Computed values

tetragonal PbTiO3, germanium-for-oxygen substitution (GeO) (1-fold site), 1 out of 18 by r²SCAN+rVV10 -> theoretical gap between the highest occupied and lowest unoccupied levels 0.408 eV
FePt3Ni3 (R3m) by EAM (force field) -> c44 53.32 GPa, Poisson's ratio (Voigt–Reuss–Hill average) 0.363, polycrystalline P-wave velocity 4.101 km s⁻¹, transverse elastic wave velocity in the polycrystal 1.904 km s⁻¹, θ_D from the mean sound velocity 274.2 K
ScCoNiGe2 (I-4m2), (100) surface, 7.6 Å film by DFT (r2SCAN) -> total magnetic moment per atom 0.03 μB per atom
orthorhombic Li5NBr2 (010) surface (#71), film thickness 12.0 Å by DFT (PBEsol) -> EA 1.84 eV
TiNbSi4 (C2/m), (100) surface, 6.8 Å film by hybrid DFT (HSE06) (remark: doubtful: it includes the strain energy of another functional's geometry) -> specific surface energy 1.69 J m-2
orthorhombic ordered GaP0.5As0.5 (#26), neutral gallium monovacancy (VGa) (site 3 of 4), 32-atom simulation cell, with respect to the elemental phases by hybrid DFT (HSE06) (remark: doubtful: it includes the strain energy of another functional's geometry) -> formation enthalpy 4.28 eV
trigonal K3TiNb2O9 (#164), neutral titanium on the niobium site (TiNb), 30-atom simulation cell, with respect to the elemental phases by hybrid DFT (HSE06) (remark: doubtful: it includes the strain energy of another functional's geometry) -> formation enthalpy 2.14 eV
MnTa2S6 (C2/m), sheet, 2 layers by r²SCAN+D3(BJ) -> vacuum work function 5.37 eV
rhombohedral SrLaAsS (#160), neutral lanthanum monovacancy (VLa), 28 atoms/cell by DFT (r2SCAN) -> mean radial displacement of the defect's first coordination shell (positive outward) 0.150 Å, largest displacement of a host atom 0.204 Å
orthorhombic La5Sn2Ge (010) surface (#55), film thickness 6.3 Å by vdW-DF2 (remark: doubtful: it includes the strain energy of another functional's geometry) -> specific surface energy 0.92 J m-2
trigonal TiNiAl2 (11-20) surface (#156), film thickness 7.0 Å by HISS -> DOS near E_F (about ±0.2 eV) 0.437 states/eV per atom
rhombohedral Sc2Hf2Co3 (0001) surface (#166), film thickness 14.0 Å by WC -> theoretical E_gap 0.00 eV
hexagonal Ti4SbN2S (#187) by hybrid DFT (HSE06) (remark: doubtful: it includes the strain energy of another functional's geometry) -> ΔE_f -1.40 eV/atom
GaAlTeS (P3m1), Bi substituting for Te, 1 in 9 by BEEF-vdW (remark: doubtful: the moment doesn't fit the electron count, so bands are partly filled on this k-mesh) -> M_tot per cell 0.553 μB, maximum site-projected spin moment 0.100 μB
tetragonal GeC (#136) by HSE12 -> electron effective mass m* 0.35 m0
CuIn2Se3Cl (Cm), (010) surface, 10.2 Å film by DFT (r2SCAN) -> EA 4.46 eV
Sn2GeSi (I212121), Sb substituting for Si, 25% Sb by DFT-LDA -> theoretical gap between the highest occupied and lowest unoccupied levels 0.000 eV
monoclinic HfSnS2Te2 (#10), free-standing 2D crystal, 2L by r²SCAN+D3(BJ) (remark: doubtful) -> vacuum work function 5.45 eV
tetragonal Hg2Mo2NiIr3 (#107) by DFT (r2SCAN) -> transverse elastic wave velocity in the polycrystal 2.214 km s⁻¹, θ_D from the mean sound velocity 296.1 K
C49 HfGe2 (110) surface, film thickness 14.7 Å by r²SCAN+D3(BJ) -> theoretical E_gap 0.00 eV [lab value: bulk HfGe2 (Cmcm): band gap 0 eV (a metal, no gap)]
orthorhombic ordered GaP0.6As0.4 (#44), neutral gallium monovacancy (VGa) (next to 3 As and 1 P), 50 atoms/cell by PBEsol+D3 (remark: doubtful: the moment doesn't fit the electron count, so bands are partly filled on this k-mesh) -> M_tot per cell 0.645 μB, maximum site-projected spin moment 0.122 μB
orthorhombic ZrSnSSe3 (#31), free-standing 2D crystal, 2L by r²SCAN+D3(BJ) -> cleavage energy E_cl 0.31 J m-2
cubic Mn2CoSn (#216) by DFT (PBEsol) (remark: doubtful) -> cell parameter a 5.917 Å [lab value: a = 6.059 Å (polycrystal, powder XRD)]
tetragonal Ni2Si (100) surface (#129), film thickness 5.1 Å by HSE03 -> vacuum work function 4.65 eV [lab value: Ni2Si (Pnma): work function 4.94 eV]